Calculated properties

In2Al2PBi3 (Pmm2), ε_biax = -2.4% in the (010) plane by MACE-MPA-0 (machine-learned potential) => volume 32 Å³/atom
NbWS2Se2 (P-6m2), uniaxial strain ∥ [0001]: +1.5% by GFN1-xTB (tight binding) => volume 18 Å³/atom
KO4I (I41/a) by PBE => volume 19 Å³/atom [experiment: volume = 17.49 Å³/atom (diffraction)]
CuInC2O6 (R-3), 4.5 GPa by PET-OMat-S (machine-learned potential) => volume 10 Å³/atom